DFT results

SrPtZn₂Ga (Imm2); r²SCAN+SOC; density of states within about 0.2 eV of the Fermi energy: 0.424 states/eV per atom
D022 TaNi₃, (100) biaxial strain, ε = +1.2%; r2SCAN meta-GGA; lowest zone-centre optic mode frequency (negative when imaginary): 159.0 1/cm
Cu2SnGeAs4 (I-4); DFT (PBEsol); bulk modulus B0: 73 GPa
TiMoGeC₃ (P3m1), (0001) biaxial strain, ε = -0.8%; DFT (PBEsol) (remark: without LO-TO splitting); highest Γ-point phonon frequency: 797 1/cm
Ru₃Rh₂Pt (P3m1); mBEEF; formation energy from the elements: 0.03 eV/atom
ZnBiI (Cmcm), +1.6% uniaxial strain along [001]; DFT-LDA (remark: without LO-TO splitting); highest Γ-point phonon frequency: 199 1/cm
Sc₆As₂PSe₃ (C2/m), +1.2% uniaxial strain parallel to [100]; PET-OMat-S (machine-learned potential); average volume per atom: 20.4 Å³/atom
Sc2InAuO6 (P-1); r2SCAN meta-GGA; mean nearest-neighbour (NN) distance of indium for a coordination number of 6: 2.169 Å
CaIrSn (P4/nmm), under an applied pressure of 6 GPa; r2SCAN meta-GGA; average volume per atom: 21.6 Å³/atom
Au (Fm-3m), -0.75% uniaxial strain along [111]; WC (remark: doubtful: the k-mesh, or the interpolation on it, may be too coarse); average volume per atom: 17.3 Å³/atom [lab value: unstrained Au (Fm-3m): volume 16.96 Å³/atom (diffraction)]
Ti₄AuGaC₂ (P-6m2); HSE06 hybrid DFT (remark: doubtful: the average over energy may be far from the value at the Fermi level itself, and can even change the other way); density of states within about 0.2 eV of the Fermi energy: 0.510 states/eV per atom
Na₂LiRhCl₆ (R3); r²SCAN+rVV10+SOC; calculated bandgap: 2.26 eV
Be2SnSiP4 (I-4), +3% biaxial strain in the (001) plane; GLLB-SC; calculated minimum direct band gap: 2.042 eV
Ga₂IClBr₄ (P1); HSE06+D3(BJ); calculated bandgap: 2.91 eV
ordered Mg₀.₇₅Hg₀.₂₅O (Cmmm); DFT (PBEsol); electron band mass: 0.22 m₀
LaCuGaAl₂ (Imm2); DFT (PBEsol); formation energy from the elements: -0.50 eV/atom